Q: What does DFT (PBE) give for MgCu2-type Fe2Sc?
A: The formation energy is -0.3 eV per atom.

Q: What does DFT (r2SCAN) give for La5Ge3As (P63/mcm)?
A: The density is 6.12 g/cm³, the energy above competing phases is 125 meV/atom, the cohesive energy is 4.84 eV/atom and the states at Fermi level is 0.05 per eV per atom.

Task: estimate the the RPA on formation and cohesion (on PBE's orbitals) result for Rh3H8 (Pm-3m).
Answer: formation energy by the RPA 0.12 eV per atom and cohesive energy by the RPA 3.07 eV per atom

Experimentally, NaOH (P21/m) has a volume of 10.98 Å³/atom (diffraction).
Q: What does DFT (PBE) give for α-NaOH?
A: The volume is 11 Å³ per atom.